Computed values

crystal, symmetry, functional, remark, ΔE_f [eV atom⁻¹], observed
hexagonal YZn2, "P-62m, hexagonal", SevenNet-0 (machine-learned potential), -, -0.37, "YZn2 (Imma): formation enthalpy = -143.8 kJ/mol (powder, 298 K, zinc vapour pressure by dew point)"
trigonal BTeF, "P3m1, trigonal", r2SCAN+rVV10, doubtful: it includes the strain energy of another functional's geometry, -1.11, -
CdZnO2, I-42d, r2SCAN+rVV10, -, -1.41, -
orthorhombic Ba2Sr2ZnCd, "Amm2, orthorhombic", vdW-DF3-opt1, -, -0.21, -